Simulation summary

Formula  Symmetry  observed  Functional  Remark  Formation energy [eV/atom]
CsAgBr2  R-3m  -  TM  -  -1.1
TiW5Al2C4  P3m1  -  PBEsol  -  -0.1
TaNb3Au  Cmmm  -  BEEF-vdW  -  0.0
Ni3Zn3Si  R-3m  -  HSE06  -  -0.3
CuZr2N  R3m  -  PET-OMat-S (machine-learned potential)  -  -0.9
LiLaS2  I4_1/amd  -  r2SCAN  -  -2.1
LaRh2B2C  I4/mmm  -  PBEsol  -  -0.6
MgHg2S3  Cc  -  PBEsol  -  -0.6
TiAl2  P2/m  -  HSE06  doubtful: it includes the strain energy of another functional's geometry  -0.4
IrSbTe  P2_13  -  WC  doubtful: it includes the strain energy of another functional's geometry  -0.4
Pd2NiRu5  I4/mmm  -  r2SCAN+rVV10  -  0.2
Ti2CuAl3  R-3m  -  LDA  -  -0.4
HgZn2Te3  C2  -  r2SCAN+D3(BJ)  doubtful: it includes the strain energy of another functional's geometry  -0.3
Li2TiCrS4  P2/m  -  PBEsol  -  -1.2
dinickel silicide  Fm-3m  Ni2Si (Pnma): formation enthalpy -141 kJ/mol (thermochemical value of Oelsen and Samson-Himmelstjerna)  HSE06  doubtful: it includes the strain energy of another functional's geometry  -0.4
ZnHfN2  P3m1  -  PET-OMAD-S (machine-learned potential)  -  -1.1
CaNi3Al2  P6/mmm  -  PET-OMat-S (machine-learned potential)  -  -0.5
Hf2Si2TeSe  P4mm  -  PBEsol  -  -0.9
titanium monosulphide  P-6m2  TiS (P63/mmc): formation enthalpy -65 kcal/mol (298 K)  RPA@r2SCAN  -  -1.7
Ta2NbPd6Al3  Cmmm  -  SCAN  doubtful: it includes the strain energy of another functional's geometry  -0.7
Ga3AlP2Sb2  Cmm2  -  PBEsol  -  -0.2
ordered HgS0.4Te0.6  R3m  -  BEEF-vdW  doubtful: it includes the strain energy of another functional's geometry  0.0
Na4BaP2  R-3m  -  AM05  -  -0.5
BaCaOTe  P6_3mc  -  SevenNet-0 (machine-learned potential)  -  -2.1